Calculated properties

Task: estimate the PBE+D3(BJ) result for trigonal AsBrZn2 in P3m1.
Answer: formation enthalpy -0.23 eV atom⁻¹

Task: estimate the PET-OMat-S (machine-learned potential) result for tetragonal Al2NiRh in P4/mmm (biaxially strained by -1.2% in the (001) plane).
Answer: E_strain 1.663 meV per atom and mean in-plane stress (negative in compression) -1.768 GPa

Q: What does LDA give for demicheleite-(Cl) (bismuth sulfochloride) (+3% (001) biaxial strain, out-of-plane dimension fixed)?
A: The E_strain is 13.17 meV per atom and the mean in-plane stress (negative in compression) is 2.696 GPa.

Q: What does LAK give for cubic CsAu (cesium auride) in Pm-3m (with the lattice vectors of RbAu) (remark: without LO-TO splitting)?
A: The top zone-centre optical mode is 73 1/cm.

Task: estimate the PBEsol result for a 2D sheet of GaCl3 (gallium trichloride) (with the lattice vectors of ScCl3).
Answer: ionisation energy 8.11 eV

Task: estimate the PBEsol result for trigonal N3Ta2 in P-3m1.
Answer: calculated band gap 0.00 eV

Task: estimate the PBEsol result for cubic RuTi in Pm-3m (with the lattice vectors of HfRu).
Answer: electronic DOS in a window of about ±0.2 eV centered on the Fermi energy 0.263 states/eV per atom, average electron speed at the Fermi level 6.119 10⁵ m/s, Voigt–Reuss–Hill shear modulus 71.70 GPa, VRH Young's modulus 176.8 GPa, elastic tensor component C11 262.3 GPa and elastic tensor component C12 34.07 GPa

Q: What does WC give for cubic SnF2 (stannous fluoride) in Fm-3m?
A: The calculated lowest direct band-gap energy E_dir is 3.286 eV.

Q: What does PBE+U give for trigonal CdMnS2 in P3m1 (with the lattice vectors of CdZnS2)?
A: The maximum spin magnetic moment on a single atom is 4.199 Bohr magnetons.

Q: What does r²SCAN+D3(BJ) give for monoclinic B3GaN4 in C2/m?
A: The atomic volume is 10.0 Å³/atom.

When AlGa2N3 (alloy, P63mc) is measured, the band gap is 4.09 eV (film, photoluminescence peak).
Task: estimate the RPBE result for trigonal AlGa2N3 in P3m1 (biaxially strained by -0.5% in the (0001) plane).
Answer: calculated lowest direct band-gap energy E_dir 2.609 eV

Q: What does PBE give for trigonal Hg3MgS2Te2 in P3m1?
A: The compression modulus is 40 GPa.

Q: What does PW91 give for tetragonal Na2NbO6Ta in P4/mmm?
A: The calculated lowest direct band-gap energy E_dir is 2.099 eV.

Q: What does PET-OMat-S (machine-learned potential) give for orthorhombic N5Nb3V2 in Amm2?
A: The formation enthalpy is -1.12 eV atom⁻¹.

Task: estimate the PET-OMat-S (machine-learned potential) result for rhombohedral Li2MgMnPd4 in R-3m (biaxially strained by -3.6% in the (0001) plane).
Answer: atomic volume 13.9 Å³/atom

Q: What does PBE give for LiSbS2 in P-3m1?
A: The harmonic average of the effective mass of holes over crystal directions is 0.680 m₀, the Voigt–Reuss–Hill shear modulus is 21.94 GPa, the VRH Young's modulus is 56.04 GPa, the elastic tensor component C11 is 93.21 GPa and the elastic tensor component C12 is 29.66 GPa.

Q: What does PBE give for rhombohedral AlGa2InO6 in R3 (biaxially strained by -1% in the (0001) plane)?
A: The E_strain is 3.028 meV per atom and the mean in-plane stress (negative in compression) is -4.381 GPa.

Q: What does PBEsol give for monoclinic CoHfPZr in P21/m?
A: The electronic DOS in a window of about ±0.2 eV centered on the Fermi energy is 0.779 states/eV per atom.

Task: estimate the revPBE+D3(BJ) result for a 2D sheet of Bi3SbTe6 (-1.2% uniaxial strain along the shortest lattice vector).
Answer: calculated band gap 0.92 eV

Q: What does PBE give for orthorhombic As4La2Mn7 in Pmn21?
A: The formation enthalpy is -0.40 eV atom⁻¹.

Q: What does PBEsol give for tetragonal Cu2NNi2 in P4/mmm ([110] axis strained uniaxially by -0.8%)?
A: The atomic volume is 10.3 Å³/atom.

Task: estimate the MACE-MPA-0+D3(BJ) (machine-learned potential) result for LiBiHf2O6 in C2/m (+1.6% biaxial strain in the (001) plane, other dimensions held).
Answer: E_strain 3.768 meV per atom and mean in-plane stress (negative in compression) 2.379 GPa

Q: What does MACE-MPA-0 (machine-learned potential) give for In2GaAlSe6 in R3?
A: The Voigt–Reuss–Hill shear modulus is 14.39 GPa, the VRH Young's modulus is 40.02 GPa, the elastic tensor component C11 is 94.09 GPa, the elastic tensor component C12 is 61.27 GPa, the elastic tensor component C13 is 37.89 GPa and the elastic tensor component C33 is 91.20 GPa.

Experimentally, unstrained BN (F-43m) has a volume of 5.91 Å³/atom (diffraction).
Task: estimate the GFN1-xTB (tight binding) result for orthorhombic BN (boron nitride) in Fmm2 ([001] axis strained uniaxially by -2%).
Answer: atomic volume 9.2 Å³/atom